DFT results

1. Pt2Pd2Te6SeS [Cm]: r2SCAN+D3(BJ) near-Fermi-level density of states (DOS, window half-width ≈ 0.4 eV) 0.417 states/eV per atom, highest zone-center phonon frequency of the computed cell 234.6 cm⁻¹, mixing enthalpy with respect to P3m1 PtPdTe3Se and P3m1 PtPdTe3S 0.801 meV/atom
2. AuNbTa [P4/nmm, tetragonal], at the lattice parameters of TaNbPd: DFT-PBEsol ρ(300 K) 18 μΩ·cm
3. 3C-metallic silver, -2% strain applied along the [110] axis: DFT-r2SCAN ρ(300 K) 2 μΩ·cm; vs expt.: unstrained Ag (Fm-3m): resistivity 1.59 μΩ cm (bulk)
4. AlGaSrTe4 [P4/nbm, tetragonal]: DFT-PBEsol directional harmonic mean hole mass ⟨1/mh*⟩⁻¹ 0.269 m_e, G_Hill 16.76 GPa, VRH-averaged elastic modulus E 41.83 GPa, C11 41.23 GPa, C12 19.26 GPa
5. AlGaIn2P4 [Cm, monoclinic]: DFT-PBEsol (remark: doubtful) low-frequency dielectric constant 13
6. elemental nitrogen [Immm, orthorhombic]: rev-vdW-DF2 calculated smallest direct gap 7.427 eV; vs expt.: N2 (Pa-3): optical gap 8.5 eV (film, 6 K, VUV absorption)
7. Ni2In3 [P-3m1]: MACE-MPA-0 (machine-learned potential) volume 18 Å³ per atom; vs expt.: volume 17.65 Å³/atom (diffraction)
8. ZnPdLaGe2 [I-4m2, tetragonal], +2% isotropic strain within the (110) plane: PET-MAD-S 1.6 (machine-learned potential) volume 20 Å³ per atom
9. FeMgO2 [I41/amd, tetragonal]: DFT-r2SCAN D_calc 4.889 g cm⁻³, average nearest-neighbor distance 2.073 Å, lattice parameter a 4.219 Å, lattice parameter c 8.558 Å, average Fe-site bond length (6 nearest neighbors) 2.147 Å
10. LiCu2SbS4 [I-42m], on the lattice of LiCu2BiS4: DFT-r2SCAN (remark: without LO-TO splitting) highest-frequency Γ mode without LO–TO splitting 359 cm⁻¹
11. MgCaSrS3 [C2/c, monoclinic]: PBEsol+D3(BJ) directional harmonic mean hole mass ⟨1/mh*⟩⁻¹ 0.490 m_e
12. cadmium monoxide [P63/m, hexagonal]: PET-OMAD-S (machine-learned potential) volume 19 Å³ per atom; vs expt.: CdO (Fm-3m): volume 12.94 Å³/atom (diffraction)